First-principles data

CsO<sub>6</sub>TeV (C2, monoclinic) was studied in HSE06, where its heat of formation equals -1.71 eV per atom.

Within r²SCAN, BBeSSc<sub>2</sub> (P-6m2, hexagonal) is found to have a heat of formation of -1.13 eV per atom.

Within r²SCAN, Cr3Si-type Mo<sub>3</sub>Os is found to have a heat of formation of 0.01 eV per atom.

FeO(OH) (R3m) was studied in r2SCAN+rVV10, where its heat of formation equals -1.42 eV per atom. Experimentally, FeO(OH) (α, Pnma) has a formation enthalpy of -559.8 kJ/mol (298 K).

ZnCN2 (Cmc21) was studied in r²SCAN, where its heat of formation equals -0.14 eV per atom.

Within PBEsol, Mg2B (Pnma) is found to have a heat of formation of 0.39 eV per atom.

Within r²SCAN, BeFeNiSi (F-43m, cubic) is found to have a heat of formation of -0.39 eV per atom.

CsNb<sub>3</sub>Sn<sub>5</sub> (P6/mmm, hexagonal) was studied in r²SCAN, where its heat of formation equals -0.10 eV per atom.

Within PBEsol, H<sub>8</sub>LaOs (I-4m2, tetragonal) is found to have a heat of formation of -0.30 eV per atom.

BBaF<sub>5</sub> (P3, trigonal) was studied in r2SCAN+rVV10, where its heat of formation equals -3.65 eV per atom.

ClSeTl<sub>3</sub> (Pnma, orthorhombic) was studied in r2SCAN+rVV10, where its heat of formation equals -0.65 eV per atom.

Within optB86b-vdW, strontium oxide (P6<sub>3</sub>/mmc, hexagonal) is found to have a heat of formation of -2.86 eV per atom. When SrO (NaCl type, Fm-3m) is measured, the formation enthalpy is -592 kJ/mol (298 K).

Cd<sub>2</sub>K (Fd-3m, cubic) was studied in PBEsol, where its heat of formation equals -0.05 eV per atom.

KOTe<sub>2</sub>Ti<sub>2</sub> (P4/mmm, tetragonal) was studied in r²SCAN, where its heat of formation equals -1.67 eV per atom.

rubidium fluorosulfite (P2<sub>1</sub>/m, monoclinic) was studied in r²SCAN, where its heat of formation equals -1.92 eV per atom.

strontium orthoplumbate (I4/mmm, tetragonal) was studied in HSE06, where its heat of formation equals -1.97 eV per atom. In experiments on Sr2PbO4 (Pbam), the formation enthalpy is -1565 kJ/mol (powder, 298.15 K, isoperibol solution calorimetry in 6M HCl).